Calculated properties

Compound & Space group & Case & Method & Remark & Result & experiment \\
\hline
Sr2NiWO6 & P4/mcc, tetragonal & - & PBEsol & not the ground state & spin polarisation near the Fermi level -25.63 %; largest spin moment on one atom 1.093 μB; energy relative to the I4/m order 87.28 meV/atom & Sr2NiWO6 (I4/m): ordered moment 1.9 μB (for Ni, give or take 0.2, at 1.5 K, by neutron diffraction, on a powder) \\
FeCo6Ni & Pm & - & PBEsol & - & spin polarisation near the Fermi level -68.82 %; largest spin moment on one atom 2.437 μB & - \\
Hf2Ru2VN5 & I4/mmm & - & LDA & - & spin polarisation near the Fermi level 21.31 %; largest spin moment on one atom 0.517 μB & - \\
rhombohedral BiFeO3 & R3c, rhombohedral & -1.5% biaxial strain in the (0001) plane & PBE & not the ground state & spin polarisation near the Fermi level -50.14 %; largest spin moment on one atom 3.186 μB; energy relative to the unstrained cell 4.830 meV/atom; mean in-plane stress, positive in tension -3.458 GPa & unstrained BiFeO3 (perovskite, R3c): ordered moment 3.7 μB (for Fe, neutron diffraction) \\
Fe6CoNi5 & P4/mmm & +3% biaxial strain in the (001) plane, other dimensions held & PBEsol & - & spin polarisation near the Fermi level -47.26 %; largest spin moment on one atom 2.658 μB; mean in-plane stress, positive in tension 11.89 GPa & - \\
SrRu2GeO6 & P4/mmm, tetragonal & at 2 GPa & PBEsol & - & spin polarisation near the Fermi level 1.71 % & - \\
Fe2CoPt2Ru3 & Pmm2 & on the lattice of Fe2CoPt2Ni3 & PBEsol & - & spin polarisation near the Fermi level 3.35 %; largest spin moment on one atom 2.511 μB & - \\
Cu2ZnSnO4 & P-3m1, trigonal & -2.4% biaxial strain in the (0001) plane, other dimensions held & PBEsol & - & spin polarisation near the Fermi level -39.84 %; largest spin moment on one atom 0.167 μB; energy relative to the unstrained cell 11.14 meV/atom; mean in-plane stress, positive in tension -5.609 GPa & - \\